DFT results

Within GGA-PBE, In₂BP₃ [I4̄m2] is found to have a ΔEf of 0.05 eV atom⁻¹.
ordered Mg₀.₅Zn₀.₅O [P6̄m2] (-1% uniaxial strain along [1-100]) was studied in rigid-ion Morse (force field) (remark: without LO-TO splitting), where its highest-frequency Γ mode without LO–TO splitting equals 632 cm^-1.
Within PBEsol on HSE06 bands + SOC, MgO [Fm-3m] is found to have a μn (directional avg., T = 300 K) of 291.6 cm²/Vs, a directionally averaged electron mobility in the plane of the applied strain at T = 300 K of 291.6 cm²/Vs and a cross-plane electron mobility (normal to the strained plane, 300 K) of 291.6 cm²/Vs. Experimentally, it has an electron mobility of 10 cm²/(V s).
Within GGA-PBEsol, RuIrSi₂ [P4/mmm] is found to have a ΔEf of -0.52 eV atom⁻¹.
Ca2Pb [Fm-3m] was studied in GGA-PBEsol, where its Poisson's ratio (Voigt–Reuss–Hill average) equals 0.230, its longitudinal sound velocity vl (polycrystalline) equals 3.598 km s⁻¹, its aggregate shear-wave velocity VS equals 2.130 km s⁻¹ and its Debye temperature from elastic constants equals 213.6 K.
GaAl2PN2 [Cm] was studied in PET-OMAD-S (machine-learned potential), where its bulk modulus K equals 136 GPa.
B₆O [R3̄m] (-3% biaxial strain in the (0001) plane) was studied in GGA-PBEsol, where its εzz (z normal to the (0001) plane) equals 0.765 %.
YInN2 [P-4m2] was studied in PET-OMat-S+D3(BJ) (machine-learned potential), where its lowest optical-branch frequency at the BZ center (negative for an imaginary mode) equals 128.8 cm^-1, its lattice thermal conductivity (κxx + κyy + κzz)/3 at 300 K equals 41.12 W m⁻¹ K⁻¹, its κ_lat ⊥ c at 300 K equals 47.33 W m⁻¹ K⁻¹, its lattice contribution to the c-axis thermal conductivity at 300 K equals 28.71 W m⁻¹ K⁻¹ and its isotropic average of the lattice thermal conductivity tensor at 300 K in the absence of isotopic disorder equals 41.25 W m⁻¹ K⁻¹.
Within GGA-PBEsol, TaNiSi [F-43m] (remark: without LO-TO splitting) is found to have a highest-frequency Γ mode without LO–TO splitting of 310 cm^-1.
Cs₄ClF₃ [Pm3̄m] was studied in GGA-PBEsol, where its harmonic mean of the directional hole effective masses equals 1.779 m0, its G_VRH equals 8.95 GPa, its Young's modulus E in the Hill approximation equals 23.37 GPa, its maximum phonon frequency at Γ (simulation cell) equals 187.1 cm^-1, its Poisson's ratio (Voigt–Reuss–Hill average) equals 0.306 and its longitudinal sound velocity vl (polycrystalline) equals 2.780 km s⁻¹.
bromellite (BeO) (at 12 GPa) was studied in WC, where its calculated Eg (direct) equals 7.996 eV. Measurements on BeO (P63mc) at ambient pressure find a band gap of 10.59 eV (ground-state structure, not zinc-blende).
Within r²SCAN, CaP₆ [Pm3̄m] is found to have a V/N of 27.4 Å3/atom.
ordered W₀.₅Mo₀.₅ [P2₁/m] (on the lattice of TiMo) was studied in GGA-PBEsol, where its resistivity ρ at 300 K equals 5.5 μΩ cm.
Within GGA-PBE, LaZn5 [P6/mmm] is found to have a V/N of 17.9 Å3/atom. In experiments on it, the volume is 18.36 Å³/atom (296 K, diffraction).
WSi [P6̄m2] was studied in GGA-PBEsol, where its bulk modulus K equals 232 GPa.
GaBAs₂ [P4̄m2] (+2% biaxial strain in the (001) plane) was studied in GW (G0W0@PBE), where its calculated Eg (direct) equals 1.171 eV.